When Hf4PdCu (P4/mmm) is calculated with PBEsol, the resistivity times mean free path, ρλ (in the basal plane) is 14.73 10⁻¹⁶ Ω m², the resistivity times mean free path, ρλ (along c) is 35.26 10⁻¹⁶ Ω m², the Poisson's ratio (Hill average) is 0.326, the longitudinal speed of sound in a polycrystal is 3.995 km/s, the transverse speed of sound in a polycrystal is 2.029 km/s and the elastic Debye temperature is 256.2 K.
When Ag2BaP2Sr (P-3m1, No. 164) (-3.6% biaxial strain in the (0001) plane, other dimensions held) is calculated with N12, the lowest optical phonon at the zone centre (negative if imaginary) is 91.68 cm⁻¹.
We ran r²SCAN on ordered Hf$_{0.5}$Zr$_{0.5}$Mo (Fm-3m, no. 225) (in the HfTaMo$_{2}$ lattice) (remark: doubtful: the average over energy may be far from the value at the Fermi level itself, and can even change the other way) and found that its density of states within about 0.2 eV of the Fermi level is 1.517 states/eV per atom.
We ran rev-vdW-DF2 on GaBNAs (Amm2, no. 38) (in the AlBNAs lattice) and found that its calculated smallest direct gap is 1.422 eV.
When Zr$_{2}$Y$_{3}$N$_{4}$ (P-3m1, no. 164) is calculated with PET-OMAD-S (machine-learned potential) (remark: without LO-TO splitting), the top optical phonon is 532 cm-1.
We ran M11 on Li2BaAsP (I4mm) and found that its calculated band gap is 4.9 eV.
We ran PET-MAD-S 1.6 (machine-learned potential) on Ga3Al3N5As (P3m1) (remark: without LO-TO splitting) and found that its top optical phonon is 781 cm-1.
We ran SevenNet-l3i5 (machine-learned potential) on TiSc$_{2}$N$_{3}$ (I4/mmm, no. 139) (remark: without LO-TO splitting) and found that its top optical phonon is 593 cm-1.
When SnPdAu (F-43m, no. 216) is calculated with PET-OMAD-S (machine-learned potential), the volume is 20 Å³/atom.
When Cu2AuIn (P4/mmm) is calculated with HSE06, the density of states within about 0.2 eV of the Fermi level is 0.218 states/eV per atom, the mean Fermi velocity is 13.18 10⁵ m/s, the shear modulus (Hill average) is 38.26 GPa, the Young's modulus (Hill average) is 103.3 GPa, the elastic constant C11 is 166.7 GPa and the elastic constant C12 is 77.94 GPa.
We ran PBEsol on Cs$_{6}$B$_{2}$SO$_{5}$ (Pm, no. 6) and found that its energy of formation is -1.8 eV/atom.
When 2H-tungsten diselenide (P6$_{3}$/mmc, no. 194) is calculated with r2SCAN+D3(BJ), the volume is 21 Å³/atom. When WSe2 (P63/mmc) is measured, the volume is 20.15 Å³/atom (diffraction).
When RbLiS (P4/nmm) is calculated with PBEsol, the elastic constant C13 is 17.95 GPa, the elastic constant C33 is 39.09 GPa, the elastic constant C44 is 13.66 GPa, the Poisson's ratio (Hill average) is 0.244, the longitudinal speed of sound in a polycrystal is 4.054 km/s and the transverse speed of sound in a polycrystal is 2.360 km/s.
When Cd$_{2}$Pt$_{4}$YCa$_{3}$ (C2, no. 5) is calculated with PBEsol, the longitudinal speed of sound in a polycrystal is 3.776 km/s, the transverse speed of sound in a polycrystal is 1.878 km/s and the elastic Debye temperature is 225.4 K.
When ScLu$_{3}$B$_{8}$ (P6/mmm, no. 191) (ε$_{biax}$ = +1% in the (11-20) plane) is calculated with HSE06, the calculated band gap is 0.0 eV.
We ran r2SCAN0 on Au$_{2}$RbCs$_{3}$P$_{2}$ (Pm, no. 6) (ε$_{biax}$ = -3% in the (001) plane) and found that its calculated band gap is 2.0 eV.
When Pd$_{2}$ScAg$_{2}$ (C2/m, no. 12) is calculated with PET-MAD-S 1.6 (machine-learned potential), the volume is 17 Å³/atom.
We ran PET-OMAD-S (machine-learned potential) on InAl$_{3}$PAsSb$_{2}$ (Amm2, no. 38) and found that its bulk modulus is 58 GPa.
We ran PBEsol on Zn$_{2}$Ag$_{4}$Si$_{2}$Se$_{3}$S$_{5}$ (P1, no. 1) (+4.5% strain applied along the [100] axis) and found that its lowest optical phonon at the zone centre (negative if imaginary) is 33.46 cm⁻¹.
When AuRbSe$_{2}$ (P4/mbm, no. 127) is calculated with PBEsol, the mean electron mass is 0.60 m_e.
When GaCuLaSr (F-43m, no. 216) is calculated with PBEsol, the phonon-limited resistivity at 300 K is 44 μΩ cm.
We ran PBEsol on ZnSiO3 (Amm2) and found that its shear modulus (Hill average) is 43.79 GPa, its Young's modulus (Hill average) is 115.9 GPa, its Poisson's ratio (Hill average) is 0.323, its longitudinal speed of sound in a polycrystal is 6.810 km/s and its transverse speed of sound in a polycrystal is 3.482 km/s.
We ran HSE06 on GaScO$_{3}$ (R-3c, no. 167) (remark: doubtful: the cell is unstable against strain in DFT) and found that its elastic constant C11 is 207.4 GPa, its elastic constant C12 is 381.3 GPa, its elastic constant C13 is 102.7 GPa, its elastic constant C33 is 259.1 GPa and its elastic constant C44 is 69.73 GPa.
We ran MACE-MPA-0 (machine-learned potential) on ordered Ba$_{0.5}$Sr$_{0.5}$Au$_{2}$ (Immm, no. 71) and found that its energy of formation is -0.7 eV/atom.